Simulation summary

* Hf1 Mo1 Nb4 Sn2 (space group #115): r2SCAN cell volume per atom 18.7 Å³/atom
* Cu1 I4 Rb3 (space group #217), without spin polarization: r²SCAN+rVV10 cell volume per atom 39.2 Å³/atom
* As1 H3 O3 (space group #147): r²SCAN+rVV10 cell volume per atom 13.1 Å³/atom
* M'-type ErTaO4: r2SCAN cell volume per atom 12.0 Å³/atom; vs expt.: volume 12.17 Å³/atom (diffraction)
* Li1 S2 Sc1 (space group #166): r²SCAN+rVV10 cell volume per atom 17.7 Å³/atom
* ThCo (space group Cmcm): PBEsol cell volume per atom 19.7 Å³/atom; vs expt.: volume 21.16 Å³/atom (diffraction)
* F1 Mo1 O3 Rb1 (space group #4): r2SCAN cell volume per atom 16.6 Å³/atom
* Na2 O4 Sn1 Zn1 (space group #10): r2SCAN cell volume per atom 11.4 Å³/atom